Calculated properties

With GW (G0W0 from PBE), we obtain for SnSi2 in I-4m2 (+1.6% biaxial strain in the (110) plane) a theoretical smallest direct gap of 0.716 eV.
With PBE+D3(BJ), we obtain for Se (selenium) in C2/m (remark: doubtful: the k-mesh, or the interpolation on it, may be too coarse) a density of states within about 0.2 eV of the Fermi level of 0.157 states/eV per atom and a mean Fermi velocity of 5.738 10⁵ m/s.
Calculations on ScGaO3 in R3c (at 2.5 GPa) with GGA-PBEsol yield a theoretical smallest direct gap of 3.895 eV.
With r²SCAN+SOC, we obtain for AuGa3 in Fm-3m a density of states within about 0.2 eV of the Fermi level of 0.302 states/eV per atom and a mean Fermi velocity of 11.19 10⁵ m/s.
Calculations on ScAl3C3 in P6_3/mmc with r²SCAN yield a theoretical smallest direct gap of 1.704 eV.
As measured, GeO2 (P42/mnm) has a band gap of 4.68 eV (rutile). With GGA-PBE, we obtain for rutile GeO2 in P42/mnm a theoretical smallest direct gap of 0.842 eV.
With GGA-PBE, we obtain for TaVO4 in Cmmm (no spin) a lattice constant a of 6.659 Å, a lattice constant b of 6.744 Å, a lattice constant c of 2.962 Å, a density of 7.387 g/cm³ and a mean distance to the nearest neighbour of 1.993 Å.
With SevenNet-0 (machine-learned potential), we obtain for LiMn6In3Sb3 in P-6m2 a lowest optical phonon at the zone centre (negative if imaginary) of 14.83 cm⁻¹.
Calculations on Nb3Ga in Pm-3n (on the lattice of V3Ga) with MS2 yield a density of states within about 0.2 eV of the Fermi level of 0.966 states/eV per atom.
With LDA, we obtain for NbP (niobium phosphide) in I4_1md (-1% uniaxial strain along [001]) a volume of 15 Å³ per atom.
Calculations on MgZnO2 in R-3m with GGA-PBEsol yield an energy relative to the P-3m1 order of -3.267 meV/atom.
Calculations on TiVFe2 in P4/mmm with GGA-PBE yield a density of states within about 0.2 eV of the Fermi level of 0.924 states/eV per atom, a mean Fermi velocity of 2.529 10⁵ m/s, a spin polarisation near the Fermi level of 60.65 % and a largest spin moment on one atom of 0.552 μB.
With GGA-PBEsol, we obtain for Ag2Ta4O11 in R-3c a mean electron effective mass of 0.47 electron masses.
With LAK, we obtain for HfWO5 in I4mm (remark: doubtful) a hole mass (harmonic mean over directions) of 1.595 m_e.
With GGA-PBEsol, we obtain for Ca4Mg7Zn in Amm2 (+1% biaxial strain in the (001) plane) (remark: doubtful) an energy relative to the unstrained cell of 0.931 meV/atom.
With r²SCAN, we obtain for Nb2W2As3P5 in Cm (-2% uniaxial strain along [010]) an energy relative to the unstrained cell of 4.509 meV/atom and a uniaxial stress, positive in tension of -4.780 GPa.
Calculations on CuPt-ordered In2PAs with PET-OMat-S (machine-learned potential) (remark: without LO-TO splitting) yield a highest zone-center phonon frequency of 288 cm⁻¹.
With GGA-PBEsol, we obtain for In2Al5As7 in I-4m2 (+1.5% biaxial strain in the (110) plane) a hole mass (harmonic mean over directions) of 0.158 m_e, an energy relative to the unstrained cell of 3.164 meV/atom and a mean in-plane stress, positive in tension of 1.380 GPa.
With PBE+D3(BJ), we obtain for Sb2TeSe in P3m1 (on the lattice of Bi2TeSe) a mean distance to the nearest neighbour of 2.988 Å and a mean distance from the Sb site to its first shell of neighbours of 3.004 Å.
With revPBE+D3(BJ), we obtain for HgZnSTe in R3m a volume of 27 Å³ per atom.
Calculations on Rh2NiAgAl12 in I4/mmm with MACE-MPA-0 (machine-learned potential) yield a volume of 15 Å³ per atom.
Calculations on filled skutterudite LaOs4P12 in Im-3 with AM05 yield a density of states within about 0.4 eV of the Fermi level of 0.239 states/eV per atom.
Calculations on NiCu2Zn in P4/mmm (+0.8% biaxial strain in the (001) plane) with CHGNet 0.3.0 (machine-learned potential) yield an energy relative to the unstrained cell of 0.549 meV/atom and a mean in-plane stress, positive in tension of 0.863 GPa.
Calculations on a two-dimensional crystal of HfSnS2Se2 with LDA (remark: doubtful) yield a work function of 6.2 eV.
With GGA-PBE, we obtain for CdHgSeTe in R3m (at 2 GPa) a change in volume of -4.540 %.
Calculations on LiMg2Co3O8 in R3m with SevenNet-0 (machine-learned potential) yield a bulk modulus of 92 GPa.
Calculations on a two-dimensional crystal of ZrHf2S6 with optB86b-vdW yield an ionization potential of 6.5 eV.
Experimentally, SrSe (Fm-3m) has a volume of 30.23 Å³/atom (diffraction). With PET-MAD-S 1.6 (machine-learned potential), we obtain for rock-salt SrSe in Fm-3m a volume of 31 Å³ per atom.
Calculations on Hf3C2 in P63/mmc with LDA yield a density of states within about 0.2 eV of the Fermi level of 0.257 states/eV per atom.
With vdW-DF-cx, we obtain for L12 Fe3Pt (remark: doubtful: it includes the strain energy of another functional's geometry) a formation energy of 0.0 eV per atom.
Calculations on CdSnPBi in R3m with GGA-PBEsol (remark: doubtful: it includes the strain energy of another functional's geometry) yield a formation energy of 0.0 eV per atom.
In the lab, InN (F-43m) shows a highest zone-centre phonon of 457 cm⁻¹ (film, Raman scattering). With LDA, we obtain for InN (indium nitride) (+1.5% uniaxial strain along [1-100]) (remark: without LO-TO splitting) a highest zone-center phonon frequency of 576 cm⁻¹.